Calculated properties

When MnCoSi (Pnma) is measured, the volume is 12.27 Å³/atom (diffraction). PBEsol predicts that orthorhombic MnCoSi in Pnma has an atomic volume of 11.5 A^3/atom.
PBE predicts that the (101) facet of ThCr2Si2-type SrCo2P2 (10.6 Å film) (remark: doubtful: it includes the strain energy of another functional's geometry) has an E_surf of 1.08 J/m^2.
MACE-MPA-0 (machine-learned potential) predicts that ordered Ge0.5Sn0.25Si0.25O2 in P1 has a VRH shear modulus G of 19.09 GPa, an isotropic Young's modulus in the Voigt–Reuss–Hill (VRH) scheme of 46.14 GPa, a frequency of the highest optical mode at Γ in the computed cell of 969.3 cm-1, an isotropic Poisson ratio (VRH) of 0.208, a longitudinal wave velocity of the polycrystalline aggregate of 4.016 km/s and a transverse sound velocity v_t of the polycrystalline aggregate of 2.438 km/s.
PBEsol gives the (110) facet of Ti2VC2N in I4mm (8.4 Å film) a mean distance to the closest neighbouring atom of 2.023 angstrom, a film thickness measured between the outermost atomic centers of 6.436 angstrom and a shortest interatomic distance of 1.902 angstrom.